Calculations on Nb₂FePtSn₂ (space group I4̄2d) with r²SCAN (remark: doubtful) yield an electron effective mass m* of 0.29 m₀.
With r²SCAN, we obtain for InGeTe₂ (space group R3̄m) (-0.5% uniaxial strain along [1-100]) (remark: without LO-TO splitting) a maximum zone-center phonon frequency (no LO-TO splitting) of 146 cm^-1.
Calculations on HfNbV₂C₄ (space group Pmm2) with LDA yield a near-Fermi-level density of states (DOS, window half-width ≈ 0.2 eV) of 0.440 states/eV per atom.
Calculations on Zr₄Pt₂CN (space group P3̄m1) with OFR2 yield a ΔH_f of -1.11 eV per atom.
Calculations on WPt₅ (space group P6̄2m) (at 1.5 GPa) with EAM (force field) yield a lowest zone-center optical phonon frequency (negative if imaginary) of 54.48 cm^-1.
Calculations on ordered In₀.₂₅Al₀.₇₅P₀.₇₅Sb₀.₂₅ (space group P3m1) (on the lattice of InAl3P3As) with TASK yield a calculated direct gap E_g,dir of 1.498 eV.
Calculations on Mg₂CdSe₃ (space group Cc) with PBEsol yield an ε_∞ (isotropic average) of 5.491 and a zero-frequency electronic refractive index (directional average) of 2.343.
With PBEsol, we obtain for TaWCN (space group P-6m2) (remark: without LO-TO splitting) a maximum zone-center phonon frequency (no LO-TO splitting) of 743 cm^-1.
With r2SCAN+D3(BJ), we obtain for W₂TiC₂Si (space group Cm) a near-Fermi-level density of states (DOS, window half-width ≈ 0.2 eV) of 0.285 states/eV per atom.
Calculations on Mg2SnPbS2Se2 (space group Cm) (+2% uniaxial strain along [001], other dimensions held) with PBEsol yield a calculated band-gap energy of 0.87 eV.
With SevenNet-0 (machine-learned potential), we obtain for SrNiSiN (space group P4/nmm) (remark: doubtful: it relaxed to a cell whose proportions differ from the given one's by over 8%) a bulk modulus K of 97 GPa.
With LDA, we obtain for Ge₂MnSe₄ (space group R3̄m) (at 3 GPa) a calculated band-gap energy of 0.00 eV.
Calculations on Ga₂CS (space group I4̄2d) (on the lattice of Al2CS) with PBEsol yield a total (electronic + ionic) dielectric constant of 12.4.
Calculations on SiO₂ (silicon(IV) oxide) (space group C2) (-1.6% biaxial strain in the (010) plane) with Tersoff (force field) yield a volume per atom of 15.6 A^3/atom. Experimentally, unstrained SiO2 (P3221) has a volume of 13.03 Å³/atom (diffraction).
Calculations on PtNi2Si4 (space group R-3m) (at 9 GPa) with mBEEF yield a near-Fermi-level density of states (DOS, window half-width ≈ 0.2 eV) of 0.245 states/eV per atom.
Calculations on Rb₃RhH₆ (space group Fm3̄m) with PBEsol yield a lowest zone-center optical phonon frequency (negative if imaginary) of 77.00 cm^-1, an ε_∞ (isotropic average) of 3.558, a zero-frequency electronic refractive index (directional average) of 1.886 and a linear birefringence (e-ray index minus o-ray index) of 0.000.
With WC, we obtain for CsBeP (space group P4/nmm) a calculated band-gap energy of 0.57 eV.
With PBEsol, we obtain for MgY₂SnO₆ (space group R3̄) a hole conductivity effective mass (directional harmonic mean) of 1.763 m₀, a Hill-averaged shear modulus G_H of 63.42 GPa, an E_VRH of 159.8 GPa, a C11 of 245.7 GPa and a C12 of 110.7 GPa.
Calculations on RbRhSe₂ (space group R3m) (on the lattice of RbRhS2) with rev-vdW-DF2 yield a calculated band-gap energy of 0.84 eV.
Calculations on TiHfTaSe6 (space group P3m1) with vdW-DF3-opt2 yield a volume per atom of 22.5 A^3/atom.
Calculations on HfNiP (space group P-6m2) with LDA yield a ΔH_f of -1.24 eV per atom.
With HSE06, we obtain for CsBr₂ (space group C2/m) (remark: without LO-TO splitting) a maximum zone-center phonon frequency (no LO-TO splitting) of 244 cm^-1.
With r²SCAN, we obtain for Bi₂AsS (space group R3̄m) a volume per atom of 26.2 A^3/atom.
With r2SCAN+D3(BJ), we obtain for Cs₂Ag₂Si₃C (space group Pmm2) an electron effective mass m* of 0.42 m₀.